[GGA-PBEsol] Y₂ZnTiO₆ (yttrium zinc titanium oxide) in #148: lowest optical phonon frequency at Γ (imaginary shown as negative) = 20.58 1/cm, mean high-frequency relative permittivity = 5.322, mean long-wavelength refractive index = 2.307, birefringence (n_e − n_o) = -0.023
[MN15] BaPb3Se4 in Cmmm: theoretical E_g^dir = 2.518 eV
[GGA-PBEsol] AuCu intermetallic in #166: atomic volume = 14 Å^3/atom; vs expt.: AuCu (P4/mmm): volume 14.39 Å³/atom (diffraction)
[GGA-PBEsol] rock-salt PbSe in Fm-3m, -2.4% biaxial strain in the (110) plane: energy difference ΔE with respect to the unstrained lattice = 11.08 meV/atom, mean biaxial stress (tension positive) = -2.674 GPa
[HSE] chalcopyrite-type zinc silicon diphosphide, ε_[100] = -0.8%, uniaxial: atomic volume = 19 Å^3/atom
[r²SCAN] CaPdLiZn intermetallic in #160: phonon-induced electrical resistivity parallel to the basal plane at 300 K = 18.73 uOhm cm, 300 K lattice-scattering resistivity along c = 32.80 uOhm cm, electron-phonon coupling constant λ = 0.598, electronic mean free path ℓ at 300 K = 5.774 nm
[r2SCAN+D3(BJ)] PdPtNi₂Te₈ (palladium platinum nickel telluride) in #12: calculated density = 8.462 g/cm³, mean distance to the closest neighbouring atom = 2.610 Å, a-axis lattice constant = 10.45 Å, b = 7.889 Å, lattice parameter c = 6.851 Å, angle β between the conventional lattice vectors a and c = 90.22 °
[DFT-LDA] ScSe (scandium monoselenide) in #194: formation enthalpy = -1.8 eV/atom
[PET-MAD-S 1.6 (machine-learned potential)] Al₃B₂As₄Sb in #160: formation enthalpy = -0.1 eV/atom
[GGA-PBEsol] CdO (cadmium(II) oxide) in #225, ε_[001] = -2.4%, uniaxial: density of states N(E) averaged over approximately E_F ± 0.2 eV = 0.168 states/eV per atom, Fermi velocity averaged over the Fermi surface = 2.350 10⁵ m/s, energy difference ΔE with respect to the unstrained lattice = 3.481 meV/atom, σ (uniaxial, tension positive) = -3.683 GPa
[PBEsol+D3] alpha-gallium(III) nitride: atomic volume = 11 Å^3/atom; vs expt.: volume 11.52 Å³/atom (diffraction)
[DFT-LDA] AlCl₃ (aluminum trichloride) in #148, at a pressure of 3 GPa: theoretical energy gap = 5.0 eV
[HSE] Zr₂LiAu intermetallic in #123: theoretical energy gap = 0.0 eV
[HSE] Ga₃NAs₂ in #156, at a pressure of 3 GPa: theoretical energy gap = 0.0 eV
[GAM] BaRaSe2 in P4/mmm, 1 + 1 superlattice: mean high-frequency relative permittivity = 4.913, mean long-wavelength refractive index = 2.217, birefringence (n_e − n_o) = -0.002
[optPBE-vdW] ZrSnPtS₆ (zirconium tin platinum sulfide) in #8: formation enthalpy = -0.9 eV/atom
[HSE] Zn₅NiO₆ (zinc nickel oxide) in #12, +3% [100]/[010] shear strain: theoretical energy gap = 2.7 eV
[r2SCAN+D3(BJ)] RhSn2 in I4/mcm: atomic volume = 19 Å^3/atom; vs expt.: volume 19.25 Å³/atom (diffraction)
[r2SCAN+SOC] V₃PdAu intermetallic in #42: atomic volume = 14 Å^3/atom
[r2SCAN-L] VAl₂ intermetallic in #65, constrained to the TiAl₂ lattice: density of states N(E) averaged over approximately E_F ± 0.2 eV = 0.749 states/eV per atom
[r²SCAN] HfTi₄Mn intermetallic in #12: a-axis lattice constant = 9.591 Å, b = 4.475 Å, lattice parameter c = 5.515 Å, calculated density = 7.077 g/cm³, mean distance to the closest neighbouring atom = 2.552 Å, angle β between the conventional lattice vectors a and c = 122.6 °
[rVV10] ReMoS₃Se in #156: bulk modulus B_0 = 52 GPa
[HSE06+D3(BJ)] 2H-VSe2 in P63/mmc: net magnetization = 0.3 μB per atom
[r²SCAN] Ga₄C₃ (gallium carbide) in #166, -1.6% (0001) biaxial strain: atomic volume = 12 Å^3/atom
[HSE] Zr₃FeRh₂ intermetallic in #123: theoretical energy gap = 0.0 eV
[rVV10] TiZr₃P₂Te₄ in #6: formation enthalpy = -1.0 eV/atom
[HSE] MnBeZn₂O₄ (manganese beryllium zinc oxide) in #121, ε_[110] = -1.6%, uniaxial (remark: without LO-TO splitting): highest-frequency Γ mode without LO–TO splitting = 667 1/cm
[DD-r2SCANH] γ-trisilicon tetranitride, uniaxial [111] strain of +4.5%, laterally clamped: theoretical E_g^dir = 4.896 eV; vs expt.: unstrained Si3N4 (cubic spinel, Fd-3m): band gap 4.8 eV (powder, soft X-ray absorption and emission spectroscopy)
[r²SCAN] Pd₂CuAl₃ intermetallic in #123: theoretical energy gap = 0.0 eV
[r²SCAN] Cd₃PbS₂Te₂ in #156: m_h* (harmonic average over directions) = 0.363 mₑ
[SevenNet-0+D3(BJ) (machine-learned potential)] SrGeF in R-3m (remark: without LO-TO splitting): highest-frequency Γ mode without LO–TO splitting = 242 1/cm
[GGA-PBEsol] BaSrPd2Al4 in Amm2: formation enthalpy = -0.6 eV/atom